Task: estimate the MS2 result for HfAl [P-6m2] (+2% uniaxial strain along [1-100], other dimensions held).
Answer: DOS within ~0.2 eV of E_F 1.076 states/eV per atom and average Fermi velocity 3.764 10⁵ m/s

Task: estimate the PBE result for ordered InGa0.5Al0.5O3 [Cm] (remark: doubtful: it includes the strain energy of another functional's geometry).
Answer: heat of formation -1.8 eV atom⁻¹

Task: estimate the r2SCAN result for NiAg [P4/mmm] (remark: doubtful).
Answer: DOS within ~0.2 eV of E_F 1.006 states/eV per atom and DOS spin polarization near E_F -65.48 %

Q: What does r2SCAN give for Fe2CoNi [P4/mmm]?
A: The DOS within ~0.4 eV of E_F is 0.715 states/eV per atom, the DOS spin polarization near E_F is -64.66 % and the largest on-site spin moment is 3.194 μB.

Task: estimate the MACE-MPA-0 (machine-learned potential) result for IrPt3Si4 [I4mm].
Answer: heat of formation -0.6 eV atom⁻¹

Q: What does PBEsol give for Si2N2O [Imm2]?
A: The calculated band gap is 4.7 eV.

Task: estimate the PBEsol result for In2ScN3 [Cmc21].
Answer: volumetric mass density 5.827 g/cm3, ⟨d_NN⟩ 2.112 Å, cell parameter a 10.58 Å, length of lattice vector b 6.102 Å, c 5.589 Å and avg. NN distance at the Sc site (4 neighbors) 2.092 Å

Q: What does MACE-MPA-0 (machine-learned potential) give for YAlO3 [R32]?
A: The stiffness matrix element C44 is 68.86 GPa, the Poisson's ratio from the Hill-averaged bulk and shear moduli is 0.311, the isotropic aggregate V_P is 7.678 km/s, the transverse elastic wave velocity in the polycrystal is 4.024 km/s and the θ_D from the mean sound velocity is 589.9 K.
Experimentally, YAlO3 (Pnma) has a longitudinal speed of sound of 8.127 km/s (isotropic value from measured K). Experimentally, YAlO3 (perovskite structure, Pnma) has a transverse speed of sound of 4.57 km/s (polycrystal).